Q: What does r2SCAN meta-GGA give for tetragonal Ta4Sb in P4/nmm, #129?
A: The volume is 20.1 Å³ per atom.

Q: What does DFT (PBEsol) give for orthorhombic NiWB in Pnma, #62?
A: The volume is 10.2 Å³ per atom.

Task: estimate the r2SCAN meta-GGA result for Ta3W2Ni4 in P4/mmm.
Answer: volume 14.1 Å³ per atom

Task: estimate the r2SCAN meta-GGA result for BiScO4 in P2/c.
Answer: volume 14.5 Å³ per atom

Q: What does r2SCAN+rVV10 give for trigonal LiSi4Te in P-3m1, #164?
A: The volume is 21.5 Å³ per atom.

Q: What does HSE06+D3 give for monoclinic NaAs4S6Br in C2/m, #12?
A: The volume is 24.2 Å³ per atom.

Q: What does r2SCAN meta-GGA give for orthorhombic ZnBa2P2 in Ibam, #72?
A: The volume is 28.7 Å³ per atom.

Q: What does r2SCAN meta-GGA give for NaSc7Ta4WC9F6 in P1?
A: The volume is 12.7 Å³ per atom.

Task: estimate the r2SCAN+rVV10 result for orthorhombic Al7Zn2K2P9 in Imm2, #44.
Answer: volume 21.5 Å³ per atom

Q: What does r2SCAN meta-GGA give for rhombohedral Cd2Ta3C2 in R-3m, #166?
A: The volume is 15.0 Å³ per atom.

Task: estimate the r2SCAN meta-GGA result for monoclinic Ta2TbSmNd4N8 in C2/m, #12.
Answer: volume 14.4 Å³ per atom

Q: What does HSE06+D3 give for monoclinic AsP3S6 in Pc, #7?
A: The volume is 21.3 Å³ per atom.

Experiment gives Cu3YBa2O6 (P4/mmm) a volume of 14.75 Å³/atom (diffraction).
Task: estimate the r2SCAN meta-GGA result for tetragonal Cu3YBa2O6.
Answer: volume 14.7 Å³ per atom

Measurements on Rh (Fm-3m) find a volume of 13.75 Å³/atom (diffraction).
Q: What does r2SCAN meta-GGA give for Rh in C2/m?
A: The volume is 14.0 Å³ per atom.

Task: estimate the r2SCAN+rVV10 result for tetragonal In4SbSe3 in I4/mmm, #139.
Answer: volume 25.4 Å³ per atom

Q: What does r2SCAN meta-GGA give for AcW4Mo2N9 in Cm?
A: The volume is 12.6 Å³ per atom.

Q: What does r2SCAN meta-GGA give for orthorhombic SnPt5CsTe2 in Cmcm, #63?
A: The volume is 23.1 Å³ per atom.

Q: What does r2SCAN meta-GGA give for Ag2ZnCl4 in Fd-3m?
A: The volume is 23.0 Å³ per atom.

Q: What does r2SCAN+rVV10 give for monoclinic AlBiS3 in C2/m, #12?
A: The volume is 24.4 Å³ per atom.

Task: estimate the r2SCAN meta-GGA result for LaMoN3 in R3c.
Answer: volume 13.1 Å³ per atom

In the lab, CoTh (Cmcm) shows a volume of 21.16 Å³/atom (diffraction).
Q: What does r2SCAN+rVV10 give for orthorhombic CoTh in Cmcm, #63?
A: The volume is 20.1 Å³ per atom.

Task: estimate the r2SCAN+U result for TiVO4 in I-4.
Answer: volume 10.2 Å³ per atom

Task: estimate the r2SCAN+U result for orthorhombic Ti15AlO32 in Amm2, #38.
Answer: volume 11.4 Å³ per atom

Task: estimate the HSE06+D3 result for HgZnGeS4 in I-4.
Answer: volume 21.3 Å³ per atom